| crystal | space group | case | observed | functional | remark | result |
|---|---|---|---|---|---|---|
| B2 MnNi | No. 221 | applied [001]–[110] shear of +1.5% | unstrained MnNi (L1_0, P4/mmm): band gap = 0 eV (a metal, no gap) | WC | - | calculated band gap Eg 0.00 eV |
| calcium iodide | - | 2D sheet | - | PBEsol | - | harmonic mean of the directional hole effective masses 0.537 m_0 |
| LiMg2Pt | No. 225 | +1% equibiaxial strain in (111) | - | LDA | - | volume 15.8 Å³/atom |
| LaAgO3 | Pm-3m | - | - | r²SCAN | - | volume 13.4 Å³/atom |
| Zr3Nb3C4 | P3m1 | - | - | r²SCAN | - | density of states within about 0.2 eV of the Fermi energy 0.595 states/eV per atom |
| HfO2 | Pbcn | - | - | PBE | - | me* 1.01 m_0 |
| C3NbTaTi | No. 107 | under uniaxial strain of +1% in the [110] direction | - | PBE | - | volume 11.0 Å³/atom |
| CaMn4O8 | No. 166 | +1% biaxial strain in (0001), no Poisson relaxation | - | PW91 | - | magnetic moment 0.77 μB per atom |
| GST124 | - | 2D sheet | - | PBEsol | - | calculated band gap Eg 0.69 eV |
| O6Si2Sn | No. 21 | at a pressure of 3 GPa | - | PET-OMat-S+D3(BJ) (machine-learned potential) | - | volume 15.6 Å³/atom |
| Ni3Si | Pm-3m | - | - | r²SCAN | - | mean carrier speed at the Fermi energy 1.718 10⁵ m/s |
| tetragonal perovskite PTO | - | - | - | GW (G₀W₀@PBE) | - | calculated band gap Eg 3.48 eV |
| sulfur | No. 154 | - | S (Fddd): volume = 25.76 Å³/atom (298 K, diffraction) | AM05 | doubtful: it relaxed to a cell whose proportions differ from the given one's by over 8% | volume 30.3 Å³/atom |
| C8PbSi7 | No. 156 | under uniaxial strain of -3% in the [0001] direction | - | PBE | - | E(ε) − E(0) 15.43 meV atom⁻¹; uniaxial stress (tension positive) -14.59 GPa |
| Ni3Pd3Sn2 | No. 25 | - | - | PBEsol | - | cell parameter a 4.415 Å; b-axis length 5.560 Å; c lattice constant 4.626 Å; theoretical density 10.72 g/cm3; average nearest-neighbor distance 2.626 Å |
| AlCu | No. 123 | +2% biaxial strain in (110), no Poisson relaxation | - | PBE | - | density of states within about 0.2 eV of the Fermi energy 0.338 states/eV per atom; mean carrier speed at the Fermi energy 9.951 10⁵ m/s; E(ε) − E(0) 8.622 meV atom⁻¹; mean in-plane stress σ∥ (positive = tensile) 4.822 GPa |